Calculated properties

[HSE06] orthorhombic Al2Co3Ge2 in Immm, #71, +1% biaxial strain in (100), no Poisson relaxation: calculated Eg = 0.00 eV
[r²SCAN] cubic ordered Sc0.75Al0.25N in Pm-3m, #221, pressurized to 5 GPa: a-axis lattice constant = 4.390 Å, volumetric mass density = 4.278 g/cc, average nearest-neighbour interatomic distance = 2.195 Å, shortest Sc nearest-neighbour distance = 2.195 Å, largest Sc–ligand distance in the first coordination shell = 2.195 Å, relative change in volume ΔV/V0 = -2.154 %
[rVV10] monoclinic PtZrHfTeS5 in Cm, #8: formation enthalpy = -1.12 eV per atom
[HSE06] tetragonal Zn2NiSi in I4/mmm, #139: softest optical mode frequency at q = 0 (negative if unstable) = 110.9 cm⁻¹
[r²SCAN] orthorhombic W3Ta2Hf in Amm2, #38, lattice parameters set to TiTa2W3 values: EPC constant λ = 0.580, average distance an electron travels between collisions at 300 K = 6.482 nm
[SevenNet-l3i5 (machine-learned potential)] orthorhombic Bi2Ba2O7 in Imma, #74: mean atomic volume = 17.3 Å³/atom
[PBEsol] tetragonal AuIrSc4 in P4/mmm, #123: volumetric mass density = 7.873 g/cc, average nearest-neighbour interatomic distance = 2.828 Å, a-axis lattice constant = 3.168 Å, c-axis length = 11.96 Å, mean distance between the Sc site and its first-shell neighbors = 3.129 Å
[AM05] KCuO in Cmcm: mean atomic volume = 21.7 Å³/atom [measured: KCuO (I-4m2): volume = 19.82 Å³/atom (diffraction)]